When trigonal Pt2Al3 [P-3m1, trigonal] is calculated with AM05, the density of states within about 0.2 eV of the Fermi level is 0.172 states/eV per atom.
When cubic Ba2MgIrO6 [Fm-3m, cubic] is calculated with PW91 (remark: doubtful), the density of states within about 0.2 eV of the Fermi level is 0.314 states/eV per atom and the spin polarisation near the Fermi level is 23.40 %.
When calcite-type VBO3 (-1.2% biaxial strain in the (0001) plane) is calculated with PBEsol, the density of states within about 0.2 eV of the Fermi level is 0.399 states/eV per atom, the spin polarisation near the Fermi level is 100 %, the largest spin moment on one atom is 1.545 μB, the energy relative to the unstrained cell is 3.382 meV/atom and the mean in-plane stress, positive in tension is -5.070 GPa.
When trigonal ordered TiS1.5Te0.5 [P3m1, trigonal] is calculated with optB88-vdW, the density of states within about 0.2 eV of the Fermi level is 0.637 states/eV per atom.
We ran r2SCAN on tetragonal PtNi3Si4 [P4/mmm, tetragonal] and found that its density of states within about 0.2 eV of the Fermi level is 0.253 states/eV per atom.
We ran PBEsol on body-centered cubic Mo and found that its density of states within about 0.2 eV of the Fermi level is 0.612 states/eV per atom, its mean Fermi velocity is 8.076 10⁵ m/s, its shear modulus (Hill average) is 125.8 GPa, its Young's modulus (Hill average) is 328.8 GPa, its elastic constant C11 is 498.6 GPa and its elastic constant C12 is 175.6 GPa. When it is measured, the shear modulus is 120 GPa (bcc), the Young's modulus is 324 GPa (bcc), the C11 is 460 GPa (single crystal, 293 K, ultrasonic) and the C12 is 163 GPa (body-centered cubic, quoted earlier experiment).
When monoclinic FeMoPSb [Pm, monoclinic] is calculated with r2SCAN, the density of states within about 0.2 eV of the Fermi level is 0.610 states/eV per atom, the spin polarisation near the Fermi level is -5.25 % and the largest spin moment on one atom is 1.921 μB.
We ran r2SCAN on hcp Cd (at 6 GPa) and found that its density of states within about 0.2 eV of the Fermi level is 0.185 states/eV per atom and its mean Fermi velocity is 14.92 10⁵ m/s.
When orthorhombic CoFe [Cmmm, orthorhombic] is calculated with r2SCAN, the density of states within about 0.2 eV of the Fermi level is 0.510 states/eV per atom, the mean Fermi velocity is 5.620 10⁵ m/s, the spin polarisation near the Fermi level is -48.28 % and the largest spin moment on one atom is 2.766 μB. As measured, Fe0.5Co0.5 (alloy) has an ordered moment of 2.9 μB (for Fe, neutron diffraction).
When rhombohedral TaMo [R-3m, rhombohedral] is calculated with PBEsol, the density of states within about 0.2 eV of the Fermi level is 0.911 states/eV per atom.
We ran AM05 on tetragonal La2Pt3Pd3 [P-4m2, tetragonal] (+2% biaxial strain in the (100) plane) (remark: doubtful) and found that its density of states within about 0.2 eV of the Fermi level is 0.474 states/eV per atom.
We ran GFN1-xTB (tight binding) on trigonal NbSSe [P-3m1, trigonal] (on the lattice of MoSSe) (remark: doubtful: it relaxed to a cell whose proportions differ from the given one's by over 8%) and found that its density of states within about 0.2 eV of the Fermi level is 1.564 states/eV per atom.
We ran r2SCAN on monoclinic MnTa2W2Cr [C2/m, monoclinic] and found that its density of states within about 0.2 eV of the Fermi level is 0.706 states/eV per atom, its spin polarisation near the Fermi level is 42.43 % and its largest spin moment on one atom is 2.547 μB.
When hexagonal Ni2Ge [P63/mmc, hexagonal] (at 4.5 GPa) is calculated with LDA (VWN), the density of states within about 0.2 eV of the Fermi level is 0.597 states/eV per atom.
We ran WC on rhombohedral PbSiGe2 [R3m, rhombohedral] and found that its density of states within about 0.2 eV of the Fermi level is 0.142 states/eV per atom.
We ran PBEsol on tetragonal VNbO4 [I-4m2, tetragonal] (+1% biaxial strain in the (100) plane) and found that its density of states within about 0.2 eV of the Fermi level is 0.564 states/eV per atom, its spin polarisation near the Fermi level is 89.41 %, its largest spin moment on one atom is 1.660 μB, its energy relative to the unstrained cell is 1.467 meV/atom and its mean in-plane stress, positive in tension is 2.354 GPa.